Calculated properties

Task: estimate the optB88-vdW result for a (11-20) slab of ordered Sn0.25Si0.25Ge0.5 (P3m1) (slab thickness 8.2 Å, H-passivated).
Answer: electron affinity χ 3.49 eV

Task: estimate the PBE+D3(BJ) result for a neutral Se monovacancy (3-fold site) in a sheet of Sb4SSe2Te3 (20-atom host supercell) (remark: doubtful).
Answer: electron affinity χ 4.12 eV

Q: What does HSE06@PBE give for a (001) slab of ordered K0.8Na0.2Cl (I4/m) (12.3 Å thick layer)?
A: The electron affinity χ is 1.02 eV.

Q: What does GGA-PBE give for a (11-20) slab of Lu2Pt2BiSb (R3m) (9.2 Å thick layer)?
A: The electron affinity χ is 3.37 eV.

Task: estimate the r²SCAN+D3(BJ)-ATM result for a free-standing 2D crystal of ordered InSe0.5S0.5 (Cm) (2 monolayers) (remark: doubtful).
Answer: electron affinity χ 4.61 eV

Task: estimate the HSE result for a (110) slab of chalcopyrite CuInSe2 (8.2 Å thick layer).
Answer: electron affinity χ 4.09 eV
In the lab, CuInSe2 (chalcopyrite, I-42d) shows an electron affinity of 4.58 eV (300 K).

Q: What does GGA-PBE give for the (11-20) surface of ScAlO3 (R3c) (5.1 Å film)?
A: The electron affinity χ is 2.83 eV.

Q: What does rev-vdW-DF2 give for a sheet of WAsBr (P63mc) (1 layer) (remark: doubtful)?
A: The electron affinity χ is 5.28 eV.

Q: What does LDA give for a free-standing 2D crystal of GeBi2Te4 (R-3m) (1 monolayer)?
A: The electron affinity χ is 4.47 eV.

Task: estimate the GGA-PBE result for a free-standing 2D crystal of Bi2Sb2SeS2Te3.
Answer: electron affinity χ 4.75 eV

Q: What does GGA-PBEsol give for a free-standing 2D crystal of Si3H (Br-terminated in place of the outermost H)?
A: The electron affinity χ is 4.52 eV.

Q: What does GGA-PBEsol give for a (001) slab of rock-salt CaTe (Fm-3m) (12.6 Å thick layer)?
A: The electron affinity χ is 3.10 eV.
Experiment gives CaTe (Fm-3m) an electron affinity of 3.53 eV (temperature dependence of conductivity and thermionic emission).